compound & space group & system & functional & remark & volume [Å³ per atom] & measured \\
\hline
monoclinic NbIn$_{2}$Br$_{6}$ & C2/m, monoclinic & - & DFT (r2SCAN) & - & 31.8 & - \\
tetragonal MnK$_{3}$O$_{4}$ & I$\bar{4}$2m, tetragonal & - & DFT (r2SCAN) & - & 18.3 & - \\
rhombohedral PbSb$_{3}$ & R$\bar{3}$m, rhombohedral & - & SCAN+rVV10 & - & 30.0 & - \\
β-GaCo & - & (111) biaxial strain, ε = +0.75% & OFR2 & - & 11.5 & unstrained GaCo (Pm-3m): volume = 11.98 Å³/atom (diffraction) \\
YNiCu & Pmma & - & SevenNet-0 (machine-learned potential) & doubtful: it relaxed to a cell whose proportions differ from the given one's by over 8% & 17.4 & - \\
6H-ZnS & P63mc & - & DFT (r2SCAN) & - & 19.6 & ZnS (10-layer polytype, P63mc): volume = 19.76 Å³/atom (diffraction) \\
Rb2Al2BiAsH2 & Pm & -2.4% uniaxial strain along [010] & PET-MAD-S 1.6+D3(BJ) (machine-learned potential) & - & 25.1 & - \\
tetragonal ScPb$_{2}$O$_{3}$F & P4/nmm, tetragonal & - & SevenNet-l3i5 (machine-learned potential) & - & 16.1 & - \\